First-principles data

PBE+D4 run on ordered Cd0.5Zn0.5O in P3m1 finished: lowest optical phonon at the zone centre (negative if imaginary) = 59.51 cm⁻¹
LDA run on InGa3As4 in P-43m, +2.4% biaxial strain in the (001) plane finished: theoretical band gap = 0.00 eV; vs measured: In0.25Ga0.75As (alloy, F-43m): band gap = 1.18 eV (film, strained on GaAs, optical measurement)
r2SCAN run on TaW in Cmmm finished: lowest optical phonon at the zone centre (negative if imaginary) = 143.0 cm⁻¹
LAK run on ZrPtP2Cl2 in P2/m finished: density of states within about 0.2 eV of the Fermi level = 0.236 states/eV per atom
PW91 run on Pd3AuSn2 in P-3m1 finished: density of states within about 0.2 eV of the Fermi level = 0.321 states/eV per atom
PBE run on ordered Ge1.5Si1.5N4 in C2, +3% shear strain between [010] and [001] finished: mean electron mass = 0.41 m_e
r2SCAN run on ceria (CeO2) in Fm-3m finished: volume = 13.4 Å³/atom; vs measured: volume = 13.19 Å³/atom (295 K, diffraction)
AM05 run on Mn2P in P-62m (remark: doubtful: it includes the strain energy of another functional's geometry) finished: energy of formation = -0.61 eV/atom
LDA run on ordered Ti0.75Hf0.25 in P6_3/mmc finished: density of states within about 0.2 eV of the Fermi level = 1.068 states/eV per atom
MACE-MPA-0 (machine-learned potential) run on RbS4I in F-43m finished: lowest optical phonon at the zone centre (negative if imaginary) = -63.89 cm⁻¹
RPBE run on ordered Ge0.25Si0.75 in P3m1, -1.2% biaxial strain in the (0001) plane finished: volume = 21.2 Å³/atom
PBE run on V3Mn2CoC in Fd-3m finished: largest spin moment on one atom = 1.850 μB